Compound & Space group & Case & expt. & Functional & Result \\
\hline
Mn2GeWO6 & P1 & - & - & r2SCAN+U & mean atomic volume 11.2 A^3/atom \\
BeHgCu₂O₅ & P2₁/c, #14 & - & - & r2SCAN+rVV10 & formation enthalpy -1.08 eV/atom \\
CO₂ & P4₂/mnm, #136 & - & - & hybrid DFT (HSE06) & calculated minimum vertical gap between the valence and conduction bands 8.96 eV \\
CrHo₃O₆ & R-3, #148 & - & - & r2SCAN+U & mean atomic volume 13.2 A^3/atom \\
GaScMgO₄ & P2/c, #13 & - & - & r2SCAN+U & calculated minimum vertical gap between the valence and conduction bands 4.74 eV \\
SrCoMnN2 & Pc & - & - & DFT (r2SCAN) & net magnetization 0.00 μB/atom \\
α-alane (AlH₃) & - & - & - & DFT (r2SCAN) & net magnetization 0.00 μB/atom \\
VCu₂O₅ & P-1, #2 & - & - & DFT (r2SCAN) & density ρ 4.52 g/cm³; energy above the lowest-energy combination of other phases 18 meV/atom; E_coh 4.81 eV/atom \\
ZnBe₁₂Ba & Fm-3c, #226 & - & - & DFT (r2SCAN) & density ρ 3.28 g/cm³; E_coh 3.41 eV/atom; electronic density of states at the Fermi level N(EF) 0.124 per eV per atom \\
Al₄Pt₄V₁₁ & R-3m, #166 & - & - & the learned potential PET-OMATPES, at its own relaxed structure and not DFT's & MLIP-relaxed volume 14.12 A^3/atom; formation energy ΔEf with structures relaxed and evaluated by a machine-learned interatomic potential -0.501 eV/atom; energy relative to competing phases from a machine-learning potential at its own optimized geometries 70 meV/atom \\
Cu4VSe4 & P-43m & - & - & DFT (r2SCAN) & formation enthalpy -0.39 eV/atom \\
HfW4C5 & R-3m & - & - & DFT (r2SCAN) & formation enthalpy -0.28 eV/atom \\
FeRu & P-6m2 & (10-10) surface & - & DFT (r2SCAN) & surface energy 2.52 J/m^2 \\
ZnNi₂MoP₃ & P3, #143 & - & - & r2SCAN+rVV10 & density ρ 6.58 g/cm³; energy above the lowest-energy combination of other phases 86 meV/atom; E_coh 4.46 eV/atom; electronic density of states at the Fermi level N(EF) 0.30 per eV per atom \\
AlCo₂LaO₅ & P4/n, #85 & - & - & r2SCAN+U & mean atomic volume 12.2 A^3/atom \\
Ni₃MoTi₄ & Cmcm, #63 & - & - & DFT (r2SCAN) & B0 166 GPa \\
MnNb8O7 & P4/mmm & double counting: following, bands: pbesol, kelvin: 600 & - & PBEsol+DMFT at 600 K & proportion of states on the magnetic ions at the poorer edge of the DMFT band gap, defined as 0 if the gap is absent or set by a broad band 0.00 % \\
WMo2MnC2 & Pc & - & - & DFT (r2SCAN) & maximum local magnetic moment 2.85 μ_B; Js 0.00 T; magnitude of the spin polarisation of the Fermi-level density of states 0.00 %; energy by which FM order is favored over the best competing order -43.6 meV per magnetic atom \\
ordered Ga₀.₅Al₁.₅O₃ & P-1, #2 & - & Ga0.5Al1.5O3 (alloy, R-3c): band gap 7.88 eV (film, XPS energy-loss onset) & GW (G₀W₀@r2SCAN) & calculated VBM–CBM gap 7.07 eV \\
Al₃Pd₄Ge & R3, #146 & - & - & derived from r2SCAN and from the RPA on formation and cohesion (on r2SCAN's orbitals) & absolute difference between the RPA and DFT formation energies 0.03 eV/atom \\
GaTiO3 & C2/m & - & - & r2SCAN+U & calculated minimum vertical gap between the valence and conduction bands 2.80 eV \\
HfNi₂BaO₆ & C2, #5 & - & - & r2SCAN+U & net magnetization 0.00 μB/atom \\
Fe₆GeO₈ & R-3, #148 & - & - & r2SCAN+U & B0 154 GPa \\
WTe₂ & P31m, #157 & - & WTe2 (Pmn21): formation enthalpy -38 kJ/mol (single crystal, 298.15 K, fluorine combustion calorimetry) & r2SCAN+rVV10 & formation enthalpy 0.01 eV/atom \\